First-principles data

Crystal; Symmetry; Case; Theory; Remark; Result; experiment
WTiO4; Cmmm; +2% biaxial strain in the (010) plane, other dimensions held; PBE; -; calculated energy band gap 0.00 eV; -
2H-silver nickelate; P63/mmc; -; PBE; -; softest optical mode frequency at q = 0 (negative if unstable) 42.28 cm^-1; -
rutile titanium dioxide; -; -; GW (G0W0@LDA); -; calculated minimum direct band gap 3.202 eV; smallest direct gap 3.2 eV (rutile)
monoclinic zirconium disulfide; P21/c; +1.2% equibiaxial strain in (001); GFN1-xTB (tight binding); -; "reciprocal of the direction-averaged inverse hole effective mass 0.920 m₀; energy relative to the unstrained structure 1.904 meV per atom; average of the two in-plane principal stresses (tension taken as positive) 1.212 GPa"; -
Ta2NbCN2; Pm; -; MACE-MPA-0 (machine-learned potential); -; bulk modulus K 271 GPa; -
ZrSiSe4; P-4m2; at 2 GPa; PBEsol; -; volume change -2.681 %; -
orthorhombic ditungsten carbide; -; -; LDA; -; density of states within about 0.4 eV of the Fermi energy 0.473 states/eV per atom; -
hexagonal boron phosphide; P-6m2; -; r²SCAN; doubtful: the k-points may have missed a band edge, or a crossing of bands; reciprocal of the direction-averaged inverse hole effective mass 0.379 m₀; -
CuCl2; Pnnm; -3% biaxial strain in the (010) plane, other dimensions held; LDA; -; net magnetization 0.00 Bohr magnetons per atom; -
ordered InSe0.5S0.5; -; two-dimensional crystal; r²SCAN+D3(BJ); doubtful; electron affinity (EA) 4.37 eV; -
orthorhombic Au3In; Pmmn; -; PBE; -; density of states within about 0.2 eV of the Fermi energy 0.328 states/eV per atom; -
hexagonal SbB5N6; P-6m2; -; PBE; -; calculated energy band gap 0.00 eV; -
tetragonal niobium phosphide; I41md; -; r²SCAN; -; bulk modulus K 195 GPa; bulk modulus 207 GPa (synchrotron XRD in a diamond anvil cell)
tetragonal KZn2Al2; I4/mmm; -; PBE+D3(BJ); -; density of states within about 0.2 eV of the Fermi energy 0.476 states/eV per atom; -
rock-salt scandium arsenide; -; -; WC; -; density of states within about 0.2 eV of the Fermi energy 0.137 states/eV per atom; -
Au3Cu3Sn2; Amm2; -; PBEsol; -; "lattice parameter along the a axis 4.401 Å; unit-cell edge length b 6.091 Å; lattice parameter c 9.862 Å; mass per unit volume 12.80 g cm⁻³; mean nearest-neighbour distance 2.661 Å; min. Sn–1NN distance 2.719 Å"; -
YTlO3; R32; -; PBEsol; -; reciprocal of the direction-averaged inverse hole effective mass 2.121 m₀; -
rhombohedral Si5C3Ge2; R3m; +1% equibiaxial strain in (0001); PBEsol; -; volume 13.7 Å³ per atom; -
monoclinic TaSbO5; Pm; -; HSE06@PBE; -; calculated energy band gap 3.28 eV; -
CaC2-type yttrium dicarbide; -; -; r²SCAN; without LO-TO splitting; top zone-centre optical mode 1677 cm^-1; -
rhombohedral GaInAsSb; R3m; -; LDA; -; "Voigt–Reuss–Hill shear modulus 30.86 GPa; Young's modulus (Voigt–Reuss–Hill average) 78.52 GPa; c11 104.6 GPa; c12 37.17 GPa; c13 30.20 GPa; c33 112.7 GPa"; -
erniggliite (Tl2As2SnS6); -; -2.4% equibiaxial strain in (0001); r²SCAN; -; conduction-band effective mass 0.40 m₀; -
orthorhombic ZrTaTi2Si4; Pmmm; -3.6% equibiaxial strain in (100); LDA; -; calculated energy band gap 0.00 eV; -
monoclinic PdTaNbS6; Cm; +2.25% strain along [010], no Poisson relaxation; vdW-DF2; -; density of states within about 0.2 eV of the Fermi energy 0.115 states/eV per atom; -
cubic NiRu3Si8; Pm-3m; at the lattice parameters of Co3NiSi8; PBE; -; "mean nearest-neighbour distance 2.263 Å; average distance from the Ru site to its 8 nearest neighbors 2.366 Å"; -
tetragonal bismuth oxysulfide; I4/mmm; -; PW91; -; volume 18.6 Å³ per atom; -
HAlO2; -; two-dimensional crystal, in-plane uniaxial ε = +2.4%, ⊥ shortest lattice translation; HSEsol; doubtful: the run may have ended in a false, metastable or unconverged electronic or spin state; valence band maximum below the vacuum level 7.06 eV; -
orthorhombic ordered Ge0.875Si0.125; Cmm2; -; r²SCAN; -; "lattice parameter along the a axis 7.941 Å; unit-cell edge length b 13.12 Å; lattice parameter c 6.876 Å; mass per unit volume 4.973 g cm⁻³; mean nearest-neighbour distance 2.417 Å; min. Ge–1NN distance 2.396 Å"; -
ZrSi3C4; Pm; at 3 GPa; PBE; -; volume 12.9 Å³ per atom; -
orthorhombic ordered Mg0.375Zn0.625O; Imm2; -0.75% equibiaxial strain in (010); LDA; -; calculated energy band gap 1.48 eV; -
cubic CoFe; Pm-3m; uniaxially strained by +3% along [111]; PBEsol; -; volume 11.1 Å³ per atom; unstrained CoFe (Pm-3m): volume 11.66 Å³/atom (diffraction)
Sr2ScTaO6; C2/c; +1.5% biaxial strain in the (001) plane, other dimensions held; PBE0; -; calculated energy band gap 5.76 eV; -